Simulation summary

## Li2ZnBr4 (lithium zinc bromide) in P-42m
SG4 results
cell volume per atom: 27.3 A^3/atom
measured: Li2ZnBr4 (Pnma): volume 24.79 Å³/atom (diffraction)

## wurtzite cadmium oxide, +3% equibiaxial strain in (10-10)
HISS results
cell volume per atom: 16.3 A^3/atom
measured: unstrained CdO (Fm-3m): volume 12.94 Å³/atom (diffraction)

## BeAl2Te3Se in P1
PBEsol results
cell volume per atom: 26.6 A^3/atom

## NiAs-type SnCu, -2.4% equibiaxial strain in (10-10)
HSE06 results
cell volume per atom: 18.5 A^3/atom
measured: unstrained SnCu (P63/mmc): volume 19.33 Å³/atom (diffraction)

## silicon-III, at 3 gigapascals
spline MEAM (force field) results
cell volume per atom: 17.0 A^3/atom
measured: Si (Ia-3) at ambient pressure: volume 18.26 Å³/atom (diffraction)

## beta-beryllium nitride
PET-OMat-S (machine-learned potential) results
cell volume per atom: 6.9 A^3/atom
measured: Be3N2 (Ia-3): volume 6.75 Å³/atom (diffraction)

## HfGe in P6_3/mmc
r²SCAN results
cell volume per atom: 19.7 A^3/atom

## SnSe2 (tin diselenide) in C222_1
PBEsol results
cell volume per atom: 34.2 A^3/atom
measured: SnSe2 (P-3m1): volume 25.64 Å³/atom (diffraction)

## GaPbS in R-3m
optB88-vdW results
cell volume per atom: 26.6 A^3/atom

## NaTlSe2 in R3m
PET-OMat-S (machine-learned potential) results
cell volume per atom: 26.9 A^3/atom

## C49-titanium disilicide
r²SCAN+SOC results
cell volume per atom: 14.2 A^3/atom
measured: TiSi2 (Fddd): volume 14.14 Å³/atom (diffraction)

## TiW in Cmmm
MS-PBEl results
cell volume per atom: 15.9 A^3/atom

## cubic boron arsenide, ε_[110] = -0.8%, uniaxial
HSE06 results
cell volume per atom: 13.5 A^3/atom
measured: unstrained BAs (F-43m): volume 13.63 Å³/atom (diffraction)

## IrPtAl2 in P4/mmm
optB88-vdW results
cell volume per atom: 14.3 A^3/atom

## HfTi2Au in P4/mmm
PET-OMat-S (machine-learned potential) results
cell volume per atom: 18.4 A^3/atom

## CsK2TlCl4 in P2/m, +1.6% equibiaxial strain in (001)
r²SCAN+SOC results
cell volume per atom: 34.8 A^3/atom